According to PBEsol, Ag2HgSnSe4 (I-42m) has a shear modulus (Hill average) of 13.26 GPa, a Young's modulus (Hill average) of 36.74 GPa, an elastic constant C11 of 63.33 GPa, an elastic constant C12 of 48.55 GPa, an elastic constant C13 of 48.74 GPa and an elastic constant C33 of 63.85 GPa.
At the PBEsol level, Zr2Ni (I4/mcm) (under 6 GPa pressure) shows a lowest optical phonon at the zone centre (negative if imaginary) of 132.9 cm⁻¹.
In experiments on unstrained ZnSe (wurtzite, P63mc), the band gap is 2.83 eV. At the PBE level, ZnSe (P63mc) (on the lattice of ZnS) shows a theoretical smallest direct gap of 1.852 eV.
At the SevenNet-l3i5 (machine-learned potential) level, CrMoN2 (R-3m) (remark: not the ground state; doubtful: it relaxed to a cell whose proportions differ from the given one's by over 8%) shows a bulk modulus of 342 GPa.
At the PBEsol+U level, HfVO4 (P2_1/c) shows a magnetic moment of 0.2 μB per atom.
At the PBEsol level, Ga2AlP3 (P3m1) (remark: without LO-TO splitting) shows a highest zone-center phonon of 439 cm⁻¹.
At the GLLB-SC level, HfSnS4 (P-3m1) (under 2 GPa pressure) shows an electron effective mass of 0.46 electron masses.
At the r2SCAN level, Al3NPAs (Imm2) shows an electron effective mass of 0.22 electron masses.
At the PBEsol level, Cd4HgSSe4 (R3m) (at 2 GPa) shows a change in volume of -3.400 %.
According to PBE, ReMoO6 (P4/mmm) (remark: doubtful) has a density of states within about 0.4 eV of the Fermi level of 0.148 states/eV per atom.
According to SevenNet-0 (machine-learned potential), MnBiS2Cl (C2/m) (biaxially strained by +2% in the (001) plane) has an energy relative to the unstrained cell of 3.846 meV/atom and a mean in-plane stress, positive in tension of 1.300 GPa.
According to LDA, TiSe2 (P42/nmc) (at 4 GPa) has a density of states at the Fermi level of 0.147 states/eV per atom.
According to PET-OMAD-S (machine-learned potential), Ag2PdBr4 (P4/mmm) has a lowest optical phonon at the zone centre (negative if imaginary) of -76.18 cm⁻¹.
According to PBEsol, MgZnHgTe3 (C222) has a hole mass (harmonic mean over directions) of 0.172 m_e and an energy relative to the Imm2 order of -0.298 meV/atom.
At the PBE level, cubic perovskite SrNbO3 (Pm-3m) (remark: doubtful: the k-mesh, or the interpolation on it, may be too coarse) shows a density of states at the Fermi level of 0.255 states/eV per atom.
At the PET-MAD-S 1.6 (machine-learned potential) level, WGeSiO6 (P2) (-2% biaxial strain in the (001) plane) shows a volume of 15 Å³ per atom.
According to PBEsol, ZrV5CN5 (P3m1) (biaxially strained by -1% in the (0001) plane) has a volume of 9 Å³ per atom.
At the PBEsol level, Fe2Mo (P63/mmc) (-1% uniaxial strain along [11-20]) (remark: doubtful) shows a magnetic moment of 0.4 μB per atom.
According to MACE-MPA-0 (machine-learned potential), Y2RhZn (P4/mmm) (+3% biaxial strain parallel to (001), zero out-of-plane strain) (remark: without LO-TO splitting) has a highest zone-center phonon of 148 cm⁻¹.
According to PBE0@PBE, KCaZrNbO6 (F-43m) has a theoretical band gap of 5.0 eV.
At the PBE level, FePt2In (P4/mmm) shows a lattice constant a of 4.043 Å and a lattice constant c of 3.914 Å.
At the LDA level, GeSb2S4 (R3m) (-1.6% biaxial strain in the (0001) plane) shows a volume of 21 Å³ per atom.
According to LDA, TaMoAs2Cl2 (Cm) ([001] axis strained by +2.4%, remaining dimensions unchanged) has a density of states within about 0.2 eV of the Fermi level of 0.490 states/eV per atom.
At the LDA level, YAlN2 (P-6m2) shows a lowest optical phonon at the zone centre (negative if imaginary) of -362.2 cm⁻¹.
At the RPBE+SOC level, Zn2Bi (P6/mmm) shows a volume of 23 Å³ per atom.
According to PBEsol, Mg3SbBi (P3m1) (biaxially strained by +0.8% in the (0001) plane) has a lattice constant a of 4.640 Å, a lattice constant c of 7.223 Å, a density of 4.977 g/cm³, a mean distance to the nearest neighbour of 2.927 Å, a shortest distance from Bi to its first shell of neighbours of 2.899 Å and a longest distance from Bi to its first shell of neighbours of 3.133 Å.
In experiments on unstrained LaScO3 (Pnma), the band gap is 6.0 eV (onset of optical conductivity). According to PBE0, LaScO3 (P3m1) (at the lattice parameters of LaLuO3) has a theoretical band gap of 5.8 eV.
According to PBEsol, VTa2NbO8 (Cmm2) (+1% biaxial strain in the (001) plane) has a magnetic moment of 0.3 μB per atom.
At the r2SCAN level, LaLuAl2O6 (I-42m) (under 12 GPa pressure) shows a volume of 10 Å³ per atom.
In the lab, SnSe2 (P-3m1) shows a volume of 25.73 Å³/atom (diffraction). According to LDA, 1T-SnSe2 (P-3m1) has a volume of 25 Å³ per atom.
According to PET-OMAD-S (machine-learned potential), ZrTiSn2S8 (C2/m) (-3.6% biaxial strain in the (001) plane, other dimensions held) has an energy relative to the unstrained cell of 20.68 meV/atom and a mean in-plane stress, positive in tension of -4.634 GPa.
According to PBE, a sheet of HfSnSiGeTe8 has a formation energy of -0.2 eV per atom.